Calculated properties

Compound & Space group & System & Theory & Calculated band gap [eV] & expt. \\
\hline
SnSSe & P3m1, trigonal & +2.4% biaxial strain in the (0001) plane, other dimensions held & PBE0@PBE & 1.90 & SnSSe (alloy, P-3m1): band gap 1.59 eV (nanostructure, diffuse reflectance) \\
Zn2GeSiN4 & Pc & +2% uniaxial strain along [001] & HSE06@PBE & 4.08 & - \\